Computed values

At the BLYP level, a neutral Ta vacancy (VTa) in half-Heusler TaCoSb (24-atom supercell, elemental reference states) (remark: doubtful: it includes the strain energy of another functional's geometry) shows a defect formation enthalpy ΔH$_{f}$ of -3.69 eV.
According to LDA, the silver hydrogen difluoride(11-20) surface [No. 166] (3.7 Å thick film) has an electron affinity χ of 4.48 eV.
At the LDA level, substitutional Ta on the W site (TaW) in ordered W$_{0.5}$Mo$_{0.5}$O$_{3}$ [No. 99] (substitution level 1/4) shows a calculated largest eigenvalue gap in the neighborhood of the Fermi level of 0.466 eV and a calculated HOMO-LUMO energy gap ΔE$_{HL}$ of 0.000 eV.
According to MACE-MPA-0 (machine-learned potential), Cs1 Er1 S1 Se3 [No. 39] (remark: not the ground state) has a v$_{t}$ (polycrystal) of 1.797 km/s and a θ$_{D}$ from elastic constants of 194.9 K.
At the r2SCAN+rVV10 level, GaS [P-6m2] shows a directionally averaged hole effective mass (harmonic mean) of 0.415 m0.
At the PBEsol level, the niobium(IV) carbide(11-20) surface [No. 194] (4.7 Å thick film) shows a WF of 4.10 eV. In experiments on NbC (Fm-3m), the work function is 3.8 eV.
At the PBE level, a neutral P-on-Ga antisite defect (PGa) in Al2 Ga1 In1 P4 [No. 6] (supercell size: 32 atoms) shows a calculated largest eigenvalue gap in the neighborhood of the Fermi level of 0.551 eV and a calculated HOMO-LUMO energy gap ΔE$_{HL}$ of 0.551 eV.
At the PBEsol level, Hf1 O8 Ti1 V2 [No. 47] shows a calculated energy gap of 0.00 eV.
According to HSE06, a (10-10)-cut slab of niobium(III) nitride (approximately 8 Å thick, with Ta on the outermost Nb sites) has a calculated energy gap of 0.00 eV.
At the HSE06@PBE level, Cs1 I6 Pt1 Rb1 [No. 216] shows a calculated energy gap of 1.06 eV.
According to GLLB-SC, the α-quartz silicon(IV) oxide(0001) surface [No. 154] (5.5 Å thick film) has a calculated energy gap of 7.42 eV. As measured, bulk SiO2 (quartz, P3121) has a band gap of 9.0 eV (approximate).
According to optB88-vdW, a free-standing 2D crystal of tantalum(IV) selenide [No. 194] (2 ML) has a cleaving energy of 0.42 J/m2.
According to rigid-ion Morse (force field), Ge1 Mg4 O12 Si1 Ti2 [No. 146] has a G$_{VRH}$ of 81.85 GPa, an aggregate Young's modulus Y (VRH) of 212.8 GPa, a C$_{11}$ of 346.9 GPa, a C$_{12}$ of 144.2 GPa, a C$_{13}$ of 83.99 GPa and a C$_{33}$ of 293.0 GPa.
According to vdW-DF-cx, SrTiNi2Sb2 [R3m] has a density of electronic states g(E) within roughly 0.4 eV on either side of the Fermi level of 0.309 states/eV per atom.
At the PBEsol+D3(BJ) level, a neutral Mg vacancy (VMg) in Ge2 Mg1 O6 Zn1 [No. 146] (40-atom supercell, elemental reference states) (remark: doubtful: it includes the strain energy of another functional's geometry) shows a defect formation enthalpy ΔH$_{f}$ of 9.63 eV.
At the MACE-MPA-0+D3(BJ) (machine-learned potential) level, a neutral P interstitial in wurtzite InP [P63mc] (36-atom cell, P-rich) shows a defect formation enthalpy ΔH$_{f}$ of 2.02 eV.
At the PBEsol level, the C1 Hf1 N2 Ti2(010) surface [No. 44] (8.7 Å thick film) shows a γ$_{surf}$ of 1.61 J/m2.
According to PBEsol, Na10In2Se3S5 [P1] has an average nearest-neighbor distance around Se (CN = 6) of 2.889 Å.
At the HSE06@PBE level, a neutral Te-on-Se antisite defect (TeSe) in ordered CdSe$_{0.5}$Te$_{0.5}$ [No. 115] (supercell size: 32 atoms) shows a calculated largest eigenvalue gap in the neighborhood of the Fermi level of 1.224 eV and a calculated HOMO-LUMO energy gap ΔE$_{HL}$ of 1.224 eV.
At the PBEsol level, Al2 As2 Ga1 In1 Sb2 [No. 6] shows a ΔE$_{f}$ of -0.17 eV/atom.
According to PBE, the Ag1 Cu1 Li4 Sb2(11-20) surface [No. 160] (6.9 Å thick film) has an E$_{vac}$ − E$_{VBM}$ of 3.65 eV.
At the PBEsol level, the (100) surface of SbSe3 [P4/mmm] (5.8 Å film) shows a WF of 5.42 eV.
At the PBEsol level, O substituting for N (site 2 of 2) in Nb4CN2 [I-4m2] (1 in 10) shows a density of electronic states g(E) within roughly 0.4 eV on either side of the Fermi level of 0.443 states/eV per atom.
At the HSE06 level, H substituting for O in RbSO2F [P21/m] (25% H) shows a calculated HOMO-LUMO energy gap ΔE$_{HL}$ of 0.000 eV.
According to PBEsol, a neutral Eu vacancy (VEu) in europous oxide [No. 225] (supercell size: 32 atoms) has a cell spin magnetic moment of 102.9 Bohr magnetons and a maximum atom-resolved spin moment of 6.493 Bohr magnetons.
At the HSE06@PBE level, the (11-20) surface of BaPbSSe [R3m] (9.0 Å film) shows an electron affinity χ of 1.96 eV.
According to PET-OMat-S (machine-learned potential), the Ge1 Si3 Ti1 Zr1(100) surface [No. 5] (10.9 Å thick film) has a γ$_{surf}$ of 1.44 J/m2.
At the PBE+D3(BJ)+SOC level, KRbSr2Cl6 [Cmmm] shows a conduction-band effective mass of 0.44 m0.
According to PBE, the (10-10) surface of WCu5 [P6322] (7.8 Å film) has an avg. NN distance r$_{NN}$ of 2.490 Å, a geometric slab thickness excluding atomic radii of 6.686 Å and a closest atom–atom distance of 2.462 Å.
At the r²SCAN level, a free-standing 2D crystal of tungsten(IV) sulfide [No. 194] (1 layer thick) shows an E$_{vac}$ − E$_{VBM}$ of 5.90 eV. In the lab, WS2 (R3m) shows an ionisation energy of 5.74 eV (film, 1 layer).
At the LDA level, the (110) surface of TiFe [Pm-3m] (4.1 Å film) shows a WF of 4.37 eV.
At the EAM (force field) level, the Co1 Fe1(11-20) surface [No. 166] (8.9 Å thick film) shows a γ$_{surf}$ of 2.02 J/m2.